Ni5O8 in P2/m
functional: r²SCAN+U
cell volume per atom: 10.2 Å³/atom

TiBeSi in P-6m2
functional: DFT (r2SCAN)
cell volume per atom: 12.6 Å³/atom

Mg4O10Ti3 in P-1, #2
functional: DFT (r2SCAN)
cell volume per atom: 10.2 Å³/atom

Al4C4Hf in P-3m1, #164
functional: DFT (r2SCAN)
cell volume per atom: 11.7 Å³/atom

N4Sc3Zr in Pm-3m, #221
functional: DFT (r2SCAN)
cell volume per atom: 11.5 Å³/atom

Ca2LiN2Ni in P4_2/mnm, #136
functional: DFT (r2SCAN)
cell volume per atom: 15.1 Å³/atom

InZrS3 in P-3m1
functional: rev-vdW-DF2
cell volume per atom: 23.9 Å³/atom

MgMoN2 in P63/mmc
functional: DFT (r2SCAN)
cell volume per atom: 9.6 Å³/atom
experiment: volume = 9.68 Å³/atom (298 K, diffraction)

In4Te7Se3 in P2/m
functional: r²SCAN+rVV10
cell volume per atom: 32.7 Å³/atom

Hf4AsN4Br2 in R3m
functional: r²SCAN+D4
cell volume per atom: 16.9 Å³/atom

C15 Ni2Pr
functional: DFT (r2SCAN)
cell volume per atom: 16.1 Å³/atom
experiment: volume = 16.01 Å³/atom (diffraction)

BiLa2O12PV2 in C2/c, #15
functional: DFT (r2SCAN)
cell volume per atom: 12.9 Å³/atom

Ga4S4Sn in Pa-3, #205
functional: HSEsol
cell volume per atom: 21.8 Å³/atom

caesium niobate (CsNbO3) in P2_1/c, #14
functional: DFT (r2SCAN)
cell volume per atom: 19.0 Å³/atom
experiment: volume = 18.67 Å³/atom (diffraction)

As4Si3 in P2_1/m, #11
functional: DFT (r2SCAN)
cell volume per atom: 34.0 Å³/atom

moncheite (platinum ditelluride)
functional: r²SCAN+D4
cell volume per atom: 25.1 Å³/atom
experiment: volume = 24.43 Å³/atom (diffraction)

tantalum monocarbide (TaC) in R-3m, #166
functional: DFT (r2SCAN)
cell volume per atom: 11.1 Å³/atom
experiment: TaC (Fm-3m): volume = 11.04 Å³/atom (diffraction)

B2MnW in Amm2, #38
functional: DFT (r2SCAN)
cell volume per atom: 9.6 Å³/atom

2H-WSe2 in P63/mmc
functional: optB86b-vdW
cell volume per atom: 20.6 Å³/atom
experiment: volume = 20.15 Å³/atom (diffraction)

Ge2SSe in R3m, #160
functional: r²SCANh
cell volume per atom: 27.5 Å³/atom

AlIn2N3 in Cmc2_1, #36
functional: r²SCANh
cell volume per atom: 13.5 Å³/atom

Ba3Pb6ThTl2 in P-3m1, #164
functional: r²SCAN+rVV10
cell volume per atom: 34.9 Å³/atom

Dy4Mg2O12SiZr in P-1, #2
functional: DFT (r2SCAN)
cell volume per atom: 11.3 Å³/atom

TiW3 in R-3m
functional: DFT (r2SCAN)
cell volume per atom: 15.8 Å³/atom